Crystal & Symmetry & Case & Method & Result & experimental value \\
\hline
trigonal SrZrTeO6 & P312, No. 149 & - & r²SCAN & lattice constant a 5.413 Å; unit-cell edge length c 5.275 Å & - \\
HgZn5S3Se3 & Pmm2 & - & r²SCAN & lattice constant a 3.948 Å; lattice parameter b 3.964 Å; unit-cell edge length c 16.95 Å & - \\
orthorhombic tellurium dioxide & P2_12_12_1, No. 19 & tellurium-site manganese (Mn_{Te}), 1/8 substitution & r²SCAN & lattice constant a 4.385 Å; lattice parameter b 4.956 Å; unit-cell edge length c 8.610 Å; average bond length at the dopant site (4 nearest neighbors) 1.785 Å; relative change in volume per atom -0.655 % & - \\
monoclinic ordered Zr0.5Ti1.5VC3 & C2/m, No. 12 & vanadium-site lead (Pb_{V}), 1/6 substitution & r²SCAN & lattice constant a 10.28 Å; lattice parameter b 3.119 Å; unit-cell edge length c 8.756 Å; average bond length at the dopant site (6 nearest neighbors) 2.317 Å; relative change in volume per atom 3.765 % & - \\
orthorhombic AgSnInSe3 & Cmcm, No. 63 & tin-site copper (Cu_{Sn}), 1/6 substitution & r²SCAN & lattice constant a 3.974 Å; lattice parameter b 13.66 Å; unit-cell edge length c 10.97 Å; average bond length at the dopant site (6 nearest neighbors) 2.737 Å; relative change in volume per atom -3.216 % & - \\
monoclinic Y23ScPd4Ni4 & Pm, No. 6 & - & r²SCAN & lattice constant a 9.431 Å; lattice parameter b 9.717 Å; unit-cell edge length c 9.471 Å & - \\
rhombohedral RbBrCl2 & R-3m, No. 166 & bromine-site iodine (I_{Br}), 1/12 substitution & r²SCAN & lattice constant a 6.054 Å; unit-cell edge length c 11.72 Å; average bond length at the dopant site (2 nearest neighbors) 2.548 Å; relative change in volume per atom 0.888 % & - \\
β-Sr2SiO4 & P21/c & - & r²SCAN & lattice constant a 5.681 Å; lattice parameter b 7.101 Å; unit-cell edge length c 11.02 Å; β (conventional cell) 117.8 degrees & a = 5.661, b = 7.081 Å (298 K, synchrotron powder X-ray diffraction, on the paper's own axes) \\
ordered WS1.5Te0.5 & - & tungsten-site vanadium (next to 5 S and 1 Te) in a sheet, 1/12 substitution & r²SCAN & lattice constant a 3.281 Å; lattice parameter b 5.646 Å; thickness t measured between outermost atomic centres 3.490 Å; average bond length at the dopant site (6 nearest neighbors) 2.437 Å; areal strain based on area per atom 0.559 % & - \\
BiSb2Te4 & R-3m & - & r²SCAN+D3(BJ) & lattice constant a 4.479 Å; unit-cell edge length c 39.64 Å & - \\
trigonal CaAg2Se2 & P-3m1, No. 164 & - & r²SCAN & lattice constant a 4.336 Å; unit-cell edge length c 7.122 Å & - \\
orthorhombic MgYGaS4 & Imma, No. 74 & - & r²SCAN & lattice constant a 7.537 Å; lattice parameter b 7.550 Å; unit-cell edge length c 10.63 Å & - \\
tetragonal rubidium silver bismuth chloride & I4/m, No. 87 & chlorine-site sulfur (S_{Cl}) (4-fold site), 1/18 substitution & r²SCAN & lattice constant a 7.361 Å; unit-cell edge length c 10.99 Å; average bond length at the dopant site (2 nearest neighbors) 2.474 Å; relative change in volume per atom -1.282 % & - \\
tetragonal Ti2CrAg & P4/mmm, No. 123 & chromium-site iron (Fe_{Cr}), 25% Fe-doped & r²SCAN & lattice constant a 3.003 Å; unit-cell edge length c 6.813 Å; average bond length at the dopant site (8 nearest neighbors) 2.546 Å; relative change in volume per atom -0.459 % & - \\
Ti2Ni2Al & P4/mbm & Cu substituting for Ni, 1 in 12 & r²SCAN & lattice constant a 6.738 Å; unit-cell edge length c 3.052 Å; average bond length at the dopant site (9 nearest neighbors) 2.576 Å; relative change in volume per atom 0.498 % & - \\
CrNiP & P-62m & S substituting for P (9-fold site), 1 in 9 & r²SCAN & lattice constant a 5.967 Å; unit-cell edge length c 3.498 Å; average bond length at the dopant site (9 nearest neighbors) 2.367 Å; relative change in volume per atom 0.363 % & - \\